Simulation summary

Compound; Space group; Theory; Bulk modulus [GPa]; lab value
O5Sc2Sr3Te; P4/mmm, tetragonal; GGA-PBEsol; 89; -
CN4V5; R-3m, rhombohedral; MACE-MPA-0 (machine-learned potential); 288; -
CrVO4-type AlO4P; -; SevenNet-l3i5+D3(BJ) (machine-learned potential); 124; bulk modulus 118 GPa
Zr3PtNiAgAl3; P-62m; MACE-MPA-0 (machine-learned potential); 122; -
Mn2Ni3Zn; P-3m1; PET-OMat-S (machine-learned potential); 165; -
NbSnPt2S8 (niobium tin platinum sulfide); P2/m, monoclinic; rVV10; 45; -
BrHOSr; P6_3mc, hexagonal; MACE-MPA-0 (machine-learned potential); 35; -
HgZn2Te3 (mercury zinc telluride); Imm2, orthorhombic; PET-OMAD-S (machine-learned potential); 46; -